PBE+D3(BJ) predicts that InGaAlAs3(11-20) (P3m1, No. 156) (d_slab = 4.1 Å) has an ionization potential (IP) of 5.3 eV.

HSE06@PBE gives the (100) surface of InAlN2 (Pmn21) (9.9 Å film) an ionization potential (IP) of 6.4 eV.

PBE gives B3 aluminum antimonide(110) (d_slab = 13.2 Å) an ionization potential (IP) of 4.8 eV. In experiments on it, the ionisation energy is 5.22 eV ((110) face).

r2SCAN gives HfSnO4(010) (Pnc2, No. 30) (d_slab = 7.3 Å) an ionization potential (IP) of 8.0 eV.

PBE gives InGa2AlP4(010) (Cm, No. 8) (d_slab = 5.9 Å) an ionization potential (IP) of 5.5 eV.

PBE predicts that In2Ga2AlAs5(11-20) (R3m, No. 160) (d_slab = 8.4 Å) has an ionization potential (IP) of 5.0 eV.

LDA predicts that wurtzite cadmium selenide(10-10) (P6_3mc, No. 186) (d_slab = 11.4 Å) has an ionization potential (IP) of 6.0 eV. Measurements on CdSe (P63mc) find an ionisation energy of 6.62 eV (photoemission).

HSE06@PBE gives PtPdSe2S2(010) (P2_1/c, No. 14) (d_slab = 5.6 Å) an ionization potential (IP) of 5.6 eV.

HSE06 predicts that the (110) surface of zinc-blende InSb (F-43m) (9.1 Å film) has an ionization potential (IP) of 4.9 eV. Measurements on the (110) surface of InSb (F-43m) find an ionisation energy of 4.77 eV (single crystal, (110) face, 300 K, p-type, 5e14 cm-3, photoelectric emission).

HSE06@PBE gives Te2GeO6(010) (P2_1/c, No. 14) (d_slab = 6.9 Å) an ionization potential (IP) of 7.4 eV.

HSE06@PBE predicts that a nanosheet of indium monosulfide (P6_3/mmc, No. 194) (2 monolayers) has an ionization potential (IP) of 6.6 eV.

r2SCAN gives a (10-10) thin film of gallium(III) nitride (approximately 14 Å thick, with B on the outermost Ga sites) an ionization potential (IP) of 6.1 eV.

PBEsol gives Pb4SnSe5(11-20) (R-3m, No. 166) (d_slab = 8.6 Å) an ionization potential (IP) of 4.5 eV.

r2SCAN gives Sn3C2Ge(11-20) (P3m1, No. 156) (d_slab = 7.6 Å) an ionization potential (IP) of 4.6 eV.

HSE06 gives the (110) surface of ScAlN2 (P4/mmm) (10.7 Å film) an ionization potential (IP) of 4.2 eV.

TPSS predicts that a nanosheet of MnBi2Te4 (R-3m, No. 166) (2 monolayers) has an ionization potential (IP) of 4.6 eV.